Simulation summary

| crystal | symmetry | case | method | result | observed |
|---|---|---|---|---|---|
| Al5 As6 Ga1 | Pmm2 | Sb dopant on an As site (site 2 of 4), 1 out of 12 | PBEsol | unit cell dimension a 4.044 Å; unit-cell edge length b 12.14 Å; c-axis lattice parameter 5.709 Å; ⟨d$_{NN}$⟩ (dopant site, 4-fold coordination) 2.604 Å; volume change per atom 2.053 % | - |
| Hf1 N6 Ti3 Zr2 | C2/m | - | r2SCAN | unit cell dimension a 9.895 Å; unit-cell edge length b 4.431 Å; c-axis lattice parameter 6.255 Å; mass per unit volume 7.507 g cm⁻³; average nearest-neighbor distance ⟨d$_{NN}$⟩ 2.195 Å; β angle of the conventional unit cell 108.3 deg | - |
| TiMoS2Te2 | P-6m2 | Nb substituting for Mo, 25% Nb | PBE+D3(BJ) | unit cell dimension a 3.402 Å; c-axis lattice parameter 12.49 Å; ⟨d$_{NN}$⟩ (dopant site, 6-fold coordination) 2.756 Å; volume change per atom 0.699 % | - |
| β-NaS | - | P dopant on a S site, 1-in-16 doping, with +1% equibiaxial strain parallel to (0001) | PBEsol | unit cell dimension a 4.500 Å; c-axis lattice parameter 10.02 Å; mean separation between the doped site and its nearest neighbour (NN) 2.147 Å; volume change per atom 0.233 % | - |
| Co1 Ni1 Si4 | R$\bar{3}$m | - | PBE | unit cell dimension a 3.802 Å; c-axis lattice parameter 18.67 Å | - |
| P1 Pd3 | Pnma | - | PBEsol | unit cell dimension a 6.001 Å; unit-cell edge length b 7.406 Å; c-axis lattice parameter 5.152 Å; mass per unit volume 10.16 g cm⁻³; average nearest-neighbor distance ⟨d$_{NN}$⟩ 2.317 Å; shortest nearest-neighbor distance 2.305 Å | a = 5.971, b = 7.445, c = 5.166 Å (diffraction, on the paper's own axes), density = 10.275 g/cm³ (x-ray) |
| clausthalite (PbSe) | - | S dopant on a Se site, 1 out of 16 | PBE | unit cell dimension a 6.206 Å; ⟨d$_{NN}$⟩ (dopant site, 6-fold coordination) 3.053 Å; volume change per atom -0.604 % | - |
| Sb2 Se1 Te2 | R3m | Ti dopant on a Sb site (next to 3 Se and 3 Te), 1 out of 14 | r²SCAN+D3(BJ) | unit cell dimension a 4.183 Å; c-axis lattice parameter 29.89 Å; ⟨d$_{NN}$⟩ (dopant site, 6-fold coordination) 2.761 Å; volume change per atom -1.245 % | - |